{"compound": "B2NP", "space_group": "P3m1", "system": "+3% biaxial strain in the (11-20) plane", "method": "DFT (r2SCAN)", "strain-induced change in total energy [meV/atom]": 26.06, "mean biaxial stress (tension positive) [GPa]": 14.73}
{"compound": "CGaNbTi", "space_group": "P-3m1", "method": "DFT (PBEsol)", "lowest ω_opt(Γ) (< 0 if imaginary) [cm-1]": 86.92, "e-ph resistivity at room temperature (I ∥ ab) [micro-ohm cm]": 22.30, "c-axis electron-phonon resistivity at room temperature [micro-ohm cm]": 141.0, "electron-phonon coupling constant λ": 0.262, "electron mean free path (EMFP) at room temperature [nm]": 8.684}
{"compound": "alpha-N", "space_group": "Pa-3", "system": "at 4.5 GPa", "measured": "N2 (Pa-3): optical gap = 8.5 eV (film, 6 K, VUV absorption)", "method": "HSE06+D3", "calculated VBM–CBM gap [eV]": 8.77}
{"compound": "AsGaO2S", "space_group": "P4mm", "method": "hybrid DFT (HSE06)", "calculated VBM–CBM gap [eV]": 1.75}
{"compound": "HgPSb", "space_group": "Cm", "system": "-0.8% uniaxial strain along [010]", "method": "HSE06+D3(BJ)", "density of states within about 0.2 eV of the Fermi energy [states/eV per atom]": 0.035}
{"compound": "ordered In0.5Al0.5S0.5Te0.5", "space_group": "Pm", "method": "DFT (PBEsol)", "static dielectric constant κ": 21.1}
{"compound": "Au3Li", "space_group": "P4/mmm", "system": "on the lattice of Au3Zn", "method": "vdW-DF-cx", "density of states within about 0.2 eV of the Fermi energy [states/eV per atom]": 0.298}
{"compound": "Ta2MoGa", "space_group": "P4/mmm", "method": "DFT (r2SCAN)", "remark": "doubtful", "average Fermi velocity [10⁵ m/s]": 3.905}
{"compound": "CaF2-type Al2Pt", "method": "DFT (PBEsol)", "density of states within about 0.2 eV of the Fermi energy [states/eV per atom]": 0.395, "average Fermi velocity [10⁵ m/s]": 9.903}
{"compound": "AgBaCd2Zn", "space_group": "Fmm2", "method": "optB86b-vdW", "mean atomic volume [Å^3/atom]": 25.3}
{"compound": "Cs3CdH5", "space_group": "I4/mcm", "method": "DFT (r2SCAN)", "lowest ω_opt(Γ) (< 0 if imaginary) [cm-1]": 27.26, "mean high-frequency relative permittivity": 3.084, "long-wavelength refractive index n∞ averaged over polarisation directions": 1.756, "extraordinary minus ordinary refractive index": 0.027}
{"compound": "Rh3CoGa2", "space_group": "P2/m", "method": "DFT (PBEsol)", "remark": "doubtful: it relaxed to a cell whose proportions differ from the given one's by over 8%", "density of states within about 0.2 eV of the Fermi energy [states/eV per atom]": 1.022, "spin polarization around the Fermi energy [%]": -72.60, "Hill-averaged shear modulus GH [GPa]": 63.30, "Young's modulus (Voigt–Reuss–Hill average) [GPa]": 173.4, "largest on-site spin moment [μ_B]": 1.940, "polycrystalline Poisson's ratio ν (Hill average)": 0.370}
{"compound": "Sr3VPO8", "space_group": "R3m", "method": "PBE0", "mean atomic volume [Å^3/atom]": 13.5}
{"compound": "ordered Mg0.75Zn0.25O", "space_group": "Cmmm", "system": "+1% biaxial strain in the (001) plane", "method": "DFT (PBEsol)", "lowest ω_opt(Γ) (< 0 if imaginary) [cm-1]": 151.8, "κl,avg (300 K) [W m-1 K-1]": 15.96, "orientation-averaged phonon thermal conductivity at room temperature for isotopically pure material [W m-1 K-1]": 16.49}
{"compound": "Cl2Na", "space_group": "C2/m", "method": "DFT (PBEsol)", "ΔEf [eV/atom]": -1.26}
{"compound": "ordered ZnS0.5Se0.25Te0.25", "space_group": "I-42m", "method": "MACE-MPA-0 (machine-learned potential)", "ΔEf [eV/atom]": -0.67}
{"compound": "F4MgSr", "space_group": "I41/a", "method": "DFT (r2SCAN)", "remark": "without LO-TO splitting", "highest phonon wavenumber at q = 0 (without LO–TO splitting) [cm-1]": 521}
{"compound": "RhS2Te", "space_group": "C2/m", "method": "DFT (PBEsol)", "unit-cell parameter a [Å]": 6.135, "length of lattice vector b [Å]": 3.536, "cell parameter along the c axis [Å]": 7.858, "density [g cm⁻³]": 5.929, "avg. NN distance rNN [Å]": 2.423, "average bond length from Rh to its 6 closest atoms [Å]": 2.350}
{"compound": "Cu3Au-type MnNi3", "system": "+2% uniaxial strain along [001]", "measured": "unstrained MnNi3 (Pm-3m): ordered moment = 3.5 μB (for Mn, roughly)", "method": "DFT (PBEsol)", "density of states within about 0.2 eV of the Fermi energy [states/eV per atom]": 1.133, "average Fermi velocity [10⁵ m/s]": 2.392, "spin polarization around the Fermi energy [%]": 13.15, "largest on-site spin moment [μ_B]": 3.067, "strain-induced change in total energy [meV/atom]": 2.377, "applied uniaxial stress (σ > 0 for tension) [GPa]": 3.654}
{"compound": "AlRu2Ti3", "space_group": "Amm2", "method": "DFT (r2SCAN)", "ΔEf [eV/atom]": -0.59}
{"compound": "AlCo2Si", "space_group": "Fm-3m", "system": "+0.8% biaxial strain in the (110) plane", "method": "hybrid DFT (HSE06)", "total magnetic moment per atom [μB per atom]": 0.36}
{"compound": "Y3AuAl3Si2", "space_group": "P-62m", "method": "optB88-vdW", "density of states within about 0.2 eV of the Fermi energy [states/eV per atom]": 0.521}
{"compound": "ordered MgS0.2Se0.8", "space_group": "I4/mmm", "method": "GW (G₀W₀@r²SCAN)", "calculated Eg (direct) [eV]": 3.535}
{"compound": "L12 CrPd3", "system": "-0.5% uniaxial strain along [001]", "method": "DFT (r2SCAN)", "total magnetic moment per atom [μB per atom]": 0.00}
{"compound": "Ge2HgSn2Te5", "space_group": "Imm2", "method": "DFT (r2SCAN)", "density of states within about 0.2 eV of the Fermi energy [states/eV per atom]": 0.277}
{"compound": "monoclinic WO3", "space_group": "P21/c", "system": "-3% uniaxial strain along [100], other dimensions held", "method": "DFT (r2SCAN)", "strain-induced change in total energy [meV/atom]": 1.583, "applied uniaxial stress (σ > 0 for tension) [GPa]": -2.675}
{"compound": "GeNiSr2", "space_group": "R3m", "method": "DFT (r2SCAN)", "unit-cell parameter a [Å]": 4.222, "cell parameter along the c axis [Å]": 24.62, "density [g cm⁻³]": 4.018, "avg. NN distance rNN [Å]": 2.806}
{"compound": "C3Si2Ti", "space_group": "P63mc", "system": "+1% uniaxial strain along [0001]", "method": "hybrid DFT (HSE06)", "calculated VBM–CBM gap [eV]": 1.78}
{"compound": "Ba2OP2Pb2", "space_group": "I4/mmm", "method": "DFT (r2SCAN)", "remark": "doubtful", "lowest ω_opt(Γ) (< 0 if imaginary) [cm-1]": -102.8}
{"compound": "Ag2SiTe4Zn", "space_group": "I-4", "method": "DFT (PBEsol)", "lowest ω_opt(Γ) (< 0 if imaginary) [cm-1]": 28.72}
{"compound": "Sc2PdAg", "space_group": "P4/mmm", "method": "hybrid DFT (HSE06)", "density of states within about 0.2 eV of the Fermi energy [states/eV per atom]": 0.574, "average Fermi velocity [10⁵ m/s]": 6.445}
{"compound": "Cd5STe2Se2", "space_group": "P1", "method": "DFT (PBEsol)", "ΔEf [eV/atom]": -0.50}